- In5GaN5As (P3m1, No. 156): hybrid DFT (HSE06) (remark: doubtful: it includes the strain energy of another functional's geometry) formation energy per atom 0.06 eV atom⁻¹
- MgSiF6 (Fm-3m): SevenNet-0 (machine-learned potential) shear modulus (VRH average) 44.30 GPa, E_Hill 113.8 GPa, elastic stiffness coefficient c11 192.1 GPa, elastic stiffness coefficient c12 36.11 GPa, elastic stiffness coefficient c44 29.75 GPa, Voigt-Reuss-Hill Poisson ratio ν_VRH 0.285
- CdScSbTe (R3m, No. 160): hybrid DFT (HSE06) volume per atom 35.6 Å³ per atom
- InGa3PBi3 (P3m1): hybrid DFT (HSE06) (remark: without LO-TO splitting) highest-frequency Γ mode without LO–TO splitting 309 cm^-1
- Bi2Sb2S2Te3Se (Cm, No. 8): SevenNet-0+D3(BJ) (machine-learned potential) incompressibility 37 GPa
- L12 Cu3Ag (Pm-3m, No. 221): DFT (PBEsol) incompressibility 152 GPa
- Ba3Sc4O9 (R-3, No. 148), biaxially strained by +4.5% in the (11-20) plane: rigid-ion Morse (force field) ΔE vs. the undeformed cell 43.31 meV atom⁻¹, mean in-plane stress σ∥ (positive = tensile) 9.785 GPa
- MoTiAl2 (P4/mmm, No. 123): HISS volume per atom 15.2 Å³ per atom
- aluminum niobate (AlNbO4) (Cmmm, No. 65): mBEEF orientationally averaged effective hole mass (harmonic average) 1.724 m₀
- SnGe3O8 (P2/m, No. 10): TPSSh calculated minimum direct band gap 2.574 eV
- In3Al2As5 (R3m, No. 160): DFT (PBEsol) lowest zone-center optical phonon frequency (negative if imaginary) 32.98 cm^-1, average lattice thermal conductivity at 300 K 14.60 W/(m K), lattice thermal conductivity perpendicular to the c axis at 300 K 17.46 W/(m K), isotopically pure lattice thermal conductivity κ_pure at 300 K, averaged over x, y and z 14.61 W/(m K)
- InAl5P4As2 (P3m1, No. 156): DFT (r2SCAN) formation energy per atom -0.63 eV atom⁻¹
- hafnium disulfide (HfS2) (R-3m, No. 166), at 0.5 gigapascals: vdW-DF2 volume per atom 24.4 Å³ per atom
- CaY2TiO6 (R3, No. 146): r²SCAN+D3(BJ)-ATM CBM effective mass 4.42 m₀
- CdZnGeO4 (Pmc2_1, No. 26): r²SCAN+rVV10 CBM effective mass 0.18 m₀
- bismuth niobate (BiNbO4) (I4_1/amd, No. 141): DFT (r2SCAN) CBM effective mass 0.50 m₀
- Mo6As5P (P-62m, No. 189): hybrid DFT (HSE06) DOS within ~0.4 eV of EF 0.333 states/eV per atom
- Mg2PbSnSe4 (P2/m): PET-MAD-S 1.6 (machine-learned potential) lowest zone-center optical phonon frequency (negative if imaginary) 43.19 cm^-1
- Mo3Ir (Pm-3n, No. 223), at 2.5 gigapascals: SCAN DOS within ~0.2 eV of EF 0.963 states/eV per atom
- KLuO2 (R3m): PET-OMat-S (machine-learned potential) volume per atom 15.6 Å³ per atom
- CaTaNO2 (I4/mcm): r²SCAN+D3(BJ) volume per atom 12.0 Å³ per atom
- aluminum phosphide (AlP) (I4/m, No. 87), at 1 gigapascals: SOGGA volume per atom 15.7 Å³ per atom
- NaAuPbSe2 (P2/c, No. 13): AM05 CBM effective mass 0.31 m₀
- Mg3Cd3Se2Te4 (P3m1, No. 156): DFT (PBEsol) elastic stiffness coefficient c13 28.77 GPa, elastic stiffness coefficient c33 63.09 GPa, elastic stiffness coefficient c44 11.64 GPa, Voigt-Reuss-Hill Poisson ratio ν_VRH 0.354, longitudinal wave speed cL in a polycrystal 3.507 km/s, speed of sound (shear waves, polycrystal) 1.666 km/s
- CaPdRhP2 (I-4m2, No. 119): DFT (PBEsol) DOS within ~0.2 eV of EF 0.507 states/eV per atom, shear modulus (VRH average) 48.79 GPa, E_Hill 131.2 GPa, elastic stiffness coefficient c11 207.7 GPa, elastic stiffness coefficient c12 74.88 GPa, elastic stiffness coefficient c13 118.8 GPa
- Sr2PdGa3 (P-6m2, No. 187): hybrid DFT (HSE06) formation energy per atom -0.61 eV atom⁻¹
- Mo2VSi6 (C222, No. 21): OFR2 (remark: doubtful: it includes the strain energy of another functional's geometry) formation energy per atom -0.43 eV atom⁻¹
- CaAlNi4 (F-43m, No. 216), at the lattice parameters of CaMgNi4: PET-OMat-S (machine-learned potential) lowest zone-center optical phonon frequency (negative if imaginary) 111.4 cm^-1
- 1T-TiSe2 (P-3m1), +2.4% uniaxial strain along [11-20]: N12-SX calculated band-gap energy 0.00 eV; vs lab value: unstrained TiSe2 (P-3m1): band gap = 0.07 eV
- MoRuIrO6 (P3m1), -0.5% biaxial strain in the (0001) plane: hybrid DFT (HSE06) DOS within ~0.2 eV of EF 0.159 states/eV per atom, spin polarization near EF 18.51 %, maximum site-projected spin moment 1.401 μ_B, ΔE vs. the undeformed cell 0.905 meV atom⁻¹, mean in-plane stress σ∥ (positive = tensile) -3.134 GPa
- Ti2C (P42/mnm), on the lattice of Zr2C: hybrid DFT (HSE06) calculated band-gap energy 0.00 eV
- Ti5Te (Cmmm), at 8 GPa: DFT (PBEsol) unit cell dimension a 4.281 angstrom, b lattice parameter 12.55 angstrom, lattice parameter c 3.584 angstrom, volumetric mass density 6.330 g/cc, average nearest-neighbor distance 2.711 angstrom